Ba19In9N9 (C2/m): calculated and measured properties

Volume. Experiment gives 31.00 Å³/atom (293 K, diffraction). Calculations give 30.57 Å³/atom with r2SCAN+rVV10 and 31.41 Å³/atom with DFT (r2SCAN).